Computed values

Compound & Space group & System & Method & Remark & Result & measured \\
\hline
CdGePSb & R3m & - & r2SCAN & - & electronic density of states near the Fermi level (within about 0.2 eV) 0.498 states/eV per atom; Fermi velocity averaged over the Fermi surface 4.084 10⁵ m/s & - \\
MoSSe & No. 187 & under biaxial strain of +3% in the (0001) plane & vdW-DF-C09 & - & volume 20 A^3/atom & - \\
VNCl & No. 65 & - & PBEsol+U & - & electronic density of states near the Fermi level (within about 0.2 eV) 0.072 states/eV per atom; spin polarization near the Fermi level 95.80 %; maximum site-projected spin moment 1.517 μB & - \\
Cl & No. 69 & under 2 GPa & LDA & - & volume 20 A^3/atom & Cl (Cmce) at ambient pressure: volume = 28.86 Å³/atom (113 K, diffraction) \\
MnP-type WP & - & under biaxial strain of +1.5% in the (001) plane & PBE & - & longest P–neighbour distance in the first coordination sphere 2.876 Å; strain component in the direction normal to (001) -1.165 % & - \\
HfO2 & Pca21 & +2.4% biaxial strain in the (001) plane & SevenNet-l3i5 (machine-learned potential) & - & volume 12 A^3/atom & unstrained HfO2 (P21/c): volume = 11.53 Å³/atom (diffraction) \\
Ag₁₂RhGd & No. 226 & - & PBE+U & - & net spin moment 0.5 μB per atom & - \\
D022 Pd₃Nb & - & under biaxial strain of -1.2% in the (100) plane & r2SCAN & - & volume 15 A^3/atom & unstrained Pd3Nb (I4/mmm): volume = 15.01 Å³/atom (diffraction) \\
GaBP₂ & No. 115 & - & PBEsol & doubtful: the gap is so narrow that the bands may be inverted & electron effective mass m* 0.25 m_0 & - \\
WMoS2Se2 & P3m1 & -1.2% biaxial strain in the (0001) plane & GFN1-xTB (tight binding) & - & lowest ω_opt(Γ) (< 0 if imaginary) 22.95 cm^-1 & - \\
SrH2GeO4 & I-42d & - & SevenNet-l3i5 (machine-learned potential) & - & E_f -1.8 eV/atom & - \\
Al₄RhPt₃ & No. 146 & - & LDA & - & theoretical E_g 0.0 eV & - \\
ErAs & Fm-3m & - & PW91 & - & theoretical E_g 0.0 eV & - \\
Fe₂BiAlO₆ & No. 146 & under uniaxial strain of -0.75% in the [0001] direction & SCAN & - & harmonic mean of the directional hole effective masses 1.332 m_0; maximum site-projected spin moment 3.967 μB & - \\
ZrS₂ & No. 164 & - & PBE+D3(BJ) & - & cell length a 3.634 Å; c 5.717 Å; ρ_calc 3.946 g/cc; mean nearest-neighbour (NN) spacing 2.557 Å; minimum distance from S to its nearest neighbors 2.557 Å; longest S–neighbour distance in the first coordination sphere 2.557 Å & a = 3.662 Å (hexagonal), density = 3.82 g/cm³ (hexagonal, theoretical density) \\
Co₁₆Cr₆Ge₇ & No. 225 & - & PBE & - & volume 12 A^3/atom & - \\
In₂PAs & No. 8 & under uniaxial strain of -2% in the [100] direction & GFN1-xTB (tight binding) & - & strain energy E_s 1.822 meV per atom; uniaxial stress σ (positive in tension) -1.067 GPa & - \\
SnGaMn₆ & No. 187 & - & r2SCAN & - & net spin moment 1.6 μB per atom & - \\
CdSO₄ & No. 216 & under 1.5 GPa & r²SCAN+rVV10 & - & volume 23 A^3/atom & CdSO4 (Pmn21) at ambient pressure: volume = 12.12 Å³/atom (diffraction) \\
Cu2InScO4 & P-3m1 & - & PBEsol & - & elastic stiffness coefficient c33 367.0 GPa; elastic stiffness coefficient c44 18.76 GPa; Voigt-Reuss-Hill Poisson ratio ν_VRH 0.366; speed of sound (longitudinal, polycrystalline) 5.955 km/s; transverse acoustic velocity v_T in polycrystalline form 2.741 km/s; Debye temperature from elastic constants 390.3 K & - \\
Pb5STe4 & I4/mmm & +1.5% uniaxial strain along [100] & PBE & - & strain energy E_s 1.091 meV per atom; uniaxial stress σ (positive in tension) 0.698 GPa & - \\
InNi₂Ge & No. 225 & - & r2SCAN & - & electronic density of states near the Fermi level (within about 0.2 eV) 0.363 states/eV per atom; Fermi velocity averaged over the Fermi surface 6.683 10⁵ m/s & - \\
InAlN2 & R3m & -1.6% uniaxial strain along [0001] & PBE+D3 & - & volume 13 A^3/atom & - \\
SiC & P3m1 & at 3 GPa & PBE+D3 & - & theoretical E_g 1.7 eV & SiC (hexagonal, P63mc) at ambient pressure: band gap = 2.86 eV (single crystal) \\
Fe₄LiNa₃O₈ & No. 1 & - & HSE06 & - & theoretical E_g (direct) 4.592 eV; maximum site-projected spin moment 3.737 μB & - \\
BaSrIn4P4 & P-3m1 & - & PET-OMat-S (machine-learned potential) & - & E_f -0.6 eV/atom & - \\
HAuO₂ & No. 31 & under 10 GPa & PBE & - & electronic density of states near the Fermi level (within about 0.2 eV) 0.393 states/eV per atom & - \\
Hg2SSe & P3m1 & -2% biaxial strain in the (0001) plane & PBE & - & volume 28 A^3/atom & - \\
K4I3Cl & Pm-3m & - & PBE & - & elastic stiffness coefficient c44 4.16 GPa; Voigt-Reuss-Hill Poisson ratio ν_VRH 0.273; speed of sound (longitudinal, polycrystalline) 2.702 km/s; transverse acoustic velocity v_T in polycrystalline form 1.510 km/s; Debye temperature from elastic constants 142.8 K & - \\
WN & No. 186 & - & PBEsol & - & bulk elastic modulus 321 GPa & WN (P-6m2): bulk modulus = 342 GPa (powder, hydrostatic volume compression) \\
PtPdSTe & No. 25 & - & PBEsol & - & volume 22 A^3/atom & - \\
α-B & No. 166 & under uniaxial strain of -1.5% in the [1-100] direction & PBEsol & - & lowest ω_opt(Γ) (< 0 if imaginary) 488.2 cm^-1; direction-averaged optical dielectric constant 9.568; orientationally averaged refractive index in the long-wavelength limit 3.093 & unstrained B (beta-rhombohedral, R-3m): electronic permittivity = 8.4 (polycrystal, short-wavelength side of the 21 um absorption band); unstrained B (phase not stated): refractive index = 3.42 (polycrystal, at 550 nm, about 1000 ppm impurities, mainly carbon) \\